Computed values

HSE06 run on (001) monoclinic RuMgO4 surface (P2/c, No. 13), t_film = 12.6 Å (remark: doubtful) finished: calculated energy gap = 0.4 eV
HSE06 run on monoclinic NbAs2 (niobium diarsenide) (C2/m, No. 12), (100) slab, t_film = 16.3 Å finished: calculated energy gap = 0.0 eV; vs lab value: bulk NbAs2 (C2/m): band gap 0 eV (a metal, no gap)